Calculated properties

Compound & Symmetry & System & observed & Functional & Remark & Theoretical bandgap energy [eV] \\
\hline
SiO2 & P6222 & +1.5% uniaxial strain along [1-100], other dimensions held & unstrained SiO2 (amorphous): band gap 8.9 eV (approximate) & AM05 & - & 5.62 \\
cubic SnSrO$_3$ & Pm$\bar{3}$m & - & SnSrO3 (orthorhombic perovskite, Pnma): band gap 4.27 eV (indirect) & GW (G₀W₀@LDA) & - & 3.18 \\
alpha-SnSe & Pnma & -1.2% biaxial strain in the (100) plane & unstrained SnSe (Pnma): band gap 0.9 eV (indirect) & PBEsol & - & 0.38 \\
NbSe$_2$ & - & sheet, in-plane uniaxial ε = +1.5%, ⊥ shortest lattice translation & - & GFN1-xTB (tight binding) & - & 0.00 \\
Pb$_2$Ni$_3$PtSi$_2$ & Pm & - & - & PBEsol & - & 0.00 \\
ZrO2 & Pca21 & +2.4% uniaxial strain along [001] & unstrained ZrO2 (phase not stated): band gap 5.6 eV & HSE06@PBE & - & 5.82 \\
GeSi$_3$ & P3m1 & - & - & PBE0 & - & 1.63 \\
GaScY$_6$N$_8$ & C2/m & uniaxial strain ∥ [001]: -1% & - & PBEsol & - & 0.29 \\
V$_3$TiO$_8$ & P2/m & (001) plane strained biaxially by -2.25% & - & SCAN & - & 0.00 \\
2H-NbS$_2$ & P6$_3$/mmc & at a pressure of 0.5 GPa & NbS2 (P63/mmc) at ambient pressure: band gap 0 eV (a metal, no gap) & GFN1-xTB (tight binding) & doubtful: it relaxed to a cell whose proportions differ from the given one's by over 8% & 0.00 \\
Al6MoO12 & R-3 & - & - & SCAN & - & 2.75 \\
AlYN$_2$ & R$\bar{3}$m & - & - & HSE06 & - & 1.31 \\
Mo3ReS5Se3 & P3m1 & -1.2% uniaxial strain along [11-20] & - & r2SCAN+D3(BJ) & - & 0.00 \\
ScCaRbN$_2$ & P$\bar{4}$m2 & - & - & B3LYP & - & 2.47 \\
hexagonal Na$_3$P & - & - & - & MS2 & - & 0.88 \\
Ni$_3$Co$_3$Mn$_2$ & P$\bar{4}$m2 & uniaxial strain ∥ [001]: -1% & - & PBE & - & 0.00 \\
HfZrO4 & I41/a & - & - & HSEsol & - & 5.88 \\
InSc$_2$YN$_4$ & R3m & - & - & PW91 & - & 0.80 \\
Sc$_2$InYO$_6$ & R32 & - & - & WC & - & 2.19 \\
CuInO & Pma2 & at a pressure of 6 GPa & - & AM05 & - & 0.00 \\
RbCs$_2$F$_3$ & I4/mmm & - & - & HSE06@PBE & - & 7.16 \\
BN & Fmm2 & - & BN (hexagonal, P63/mmc): band gap 6.4 eV (approximate) & HSE03 & - & 4.46 \\
1T-WS$_2$ & - & at a pressure of 0.5 GPa & WS2 (P63/mmc) at ambient pressure: band gap 1.49 eV (scanning tunnelling spectroscopy) & LDA & - & 0.00 \\
AlCu & P-1 & +2% uniaxial strain along [001], other dimensions held & unstrained AlCu (C2/m): band gap 0 eV (metallic, no gap) & r2SCAN+D4 & - & 0.00 \\